AM05 predicts that FeGa3 (space group P42/mnm, no. 136) has a computed minimum direct band gap of 0.644 eV.
r²SCAN gives CoRu (space group P4/mmm, no. 123) (remark: doubtful) a highest spin moment of any atom of 1.308 μ_B.
r²SCAN predicts that FePdB2 (space group Pmn21, no. 31) has an atomic volume of 9 Å^3/atom.
PBE predicts that the TiNiSi4(11-20) surface (space group R-3m, no. 166) (7.3 Å thick film) has an E_vac − E_F of 4.5 eV.
LDA gives a neutral Se-site vacancy in PbSnSSe (space group R3m, no. 160) (supercell of 28 atoms) a computed E_LUMO − E_HOMO of 0.000 eV.
PBEsol gives an Al-on-Si substitution (site 1 of 4) in TiTaSi4 (space group C2, no. 5) (1 of 20 replaced) a unit-cell parameter a of 3.527 Å, a length of lattice vector b of 13.50 Å, a length of lattice vector c of 3.600 Å, a mean dopant-site bond length (CN = 6) of 2.573 Å and a change in cell volume per atom of 0.104 %.
vdW-DF predicts that the MnZn3(0001) surface (space group P63/mmc, no. 194) (4.3 Å thick film) has a specific surface energy of 1.2 J m-2.
PW91 predicts that a 2D sheet of ZrAsBr (space group P3m1, no. 156) (1 monolayer) (remark: doubtful) has a directional harmonic mean hole mass ⟨1/m_h*⟩⁻¹ of 0.737 m_e.
PBE predicts that Pt6GaSn (space group P4/mmm, no. 123) has a computed VBM–CBM gap of 0.0 eV.
PBEsol+U predicts that ScCu2InO4 (space group C2/m, no. 12) has a computed VBM–CBM gap of 1.3 eV.
r²SCAN+rVV10 predicts that LaBiO2I2 (space group P4mm, no. 99) has a directional harmonic mean hole mass ⟨1/m_h*⟩⁻¹ of 0.741 m_e, a VRH shear modulus G of 18.71 GPa, a polycrystalline Young's modulus (Hill) of 47.43 GPa, a C11 of 106.9 GPa and a C12 of 33.22 GPa.
HSE06 gives the Ge2STe(010) surface (space group Cm, no. 8) (12.1 Å thick film) a computed VBM–CBM gap of 1.4 eV.
PBEsol gives MnP-type NiSi (space group Pnma) an atomic volume of 12 Å^3/atom. As measured, it has a volume of 12.15 Å³/atom (diffraction).
PBE gives the Ag2In(11-20) surface (space group R-3m, no. 166) (7.8 Å thick film) an E_vac − E_F of 4.1 eV.
HSE06@PBE predicts that the (11-20) surface of Zn2SSe (space group P3m1) (7.7 Å film) has an ionization energy of 6.6 eV.
HSE06@PBE predicts that orthorhombic ZnGeN2 has a computed VBM–CBM gap of 2.9 eV. When it is measured, the band gap is 3.2 eV (powder, diffuse reflectance at room temperature).